{"compound": "CrF2", "space_group": "P21/c", "method": "revPBE", "atomic volume [A^3/atom]": 15.4, "expt.": "volume 12.96 Å³/atom (diffraction)"}
{"compound": "MnSiO3 clinopyroxene", "method": "BEEF-vdW", "remark": "in its own antiferromagnetic order", "net magnetic moment μ [μB per atom]": 0.00}
{"compound": "Cs", "space_group": "Fm-3m", "method": "DFT (r2SCAN)", "lattice parameter along the a axis [angstrom]": 7.917}
{"compound": "Cr2(SO4)3", "space_group": "R-3", "method": "SCAN", "lattice parameter along the a axis [angstrom]": 8.114, "c-axis length [angstrom]": 21.997, "expt.": "a = 8.132, c = 21.943 Å (hexagonal)"}
{"compound": "1T-ZrS2", "space_group": "P-3m1", "method": "B3LYP", "remark": "it relaxed far from the starting structure", "lattice parameter along the a axis [angstrom]": 3.745, "c-axis length [angstrom]": 8.987, "expt.": "a = 3.63, c = 5.85 Å (CdI2 type)"}
{"compound": "LiSrBO3", "space_group": "P21/c", "method": "r2SCAN+rVV10", "enthalpy of formation [eV atom⁻¹]": -2.89}
{"compound": "orthorhombic SrPbO3", "method": "HSE06, corrected for spin-orbit coupling", "enthalpy of formation [eV atom⁻¹]": -1.66, "expt.": "formation enthalpy -1.968 eV/atom (powder, 298.15 K, isoperibol solution calorimetry in 6M HCl)"}
{"compound": "CdSiO3", "space_group": "P21/c", "method": "rev-vdW-DF2", "atomic volume [A^3/atom]": 12.9, "expt.": "volume 12.62 Å³/atom (293 K, diffraction)"}
{"compound": "β-RuP4", "space_group": "P-1", "method": "BEEF-vdW", "enthalpy of formation [eV atom⁻¹]": -0.43}
{"compound": "LaAu2Ge2", "space_group": "I4/mmm", "method": "rVV10", "atomic volume [A^3/atom]": 22.1}
{"compound": "α-GaN", "method": "HSE06+D3", "calculated direct band gap [eV]": 3.38, "expt.": "band gap 3.3 eV (298 K)"}
{"compound": "SmPd2Al3", "space_group": "P6/mmm", "method": "revTPSS", "compressional wave velocity v_p [km s⁻¹]": 5.52, "shear wave velocity [km s⁻¹]": 3.12, "Debye characteristic temperature [K]": 397}